Simulation summary

In the lab, AgCl (Fm-3m) shows a shear modulus of 7.1 GPa, a Young's modulus of 20 GPa, a Poisson's ratio of 0.415 (rock salt, 293 K, Hill average of single-crystal constants, ultrasonic pulse), a C11 of 59.6 GPa (single crystal) and a C12 of 36 GPa (NaCl structure). Calculations on rock-salt AgCl (Fm-3m) with revPBE yield a G (polycrystalline average) of 5.01 GPa, a polycrystalline elastic modulus E of 14.3 GPa, an orientation-averaged Poisson's ratio of 0.427, a c11 of 36.7 GPa, a c12 of 30.5 GPa and a c13 of 30.5 GPa.
Experiment gives Zr2Ni (I4/mcm) a C11 of 154.77 GPa (single crystal, 293 K), a C12 of 128.2 GPa (single crystal, 293 K) and a C13 of 85.7 GPa (single crystal, 293 K). Experiment gives Zr2Ni (I4/mcm) a Young's modulus of 76.82 GPa (polycrystal, film, nanoindentation). Calculations on C16 Zr2Ni with r²SCAN+D4 yield a G (polycrystalline average) of 18.0 GPa, a polycrystalline elastic modulus E of 51.4 GPa, an orientation-averaged Poisson's ratio of 0.431, a c11 of 167 GPa, a c12 of 137 GPa and a c13 of 89.8 GPa.
Calculations on hexagonal La2O3 with LAK yield a G (polycrystalline average) of 39.5 GPa, a polycrystalline elastic modulus E of 107 GPa, an orientation-averaged Poisson's ratio of 0.349, a c11 of 203 GPa, a c12 of 119 GPa and a c13 of 82.1 GPa.
In experiments on Eu1 O4 P1 (P21/c), the shear modulus is 62 GPa (polycrystal) and the Young's modulus is 162 GPa (monazite). With RPBE, we obtain for Eu1 O4 P1 (P21/c, #14) a G (polycrystalline average) of 36.8 GPa, a polycrystalline elastic modulus E of 94.5 GPa, an orientation-averaged Poisson's ratio of 0.285, a c11 of 166 GPa, a c12 of 48.6 GPa and a c13 of 57.4 GPa.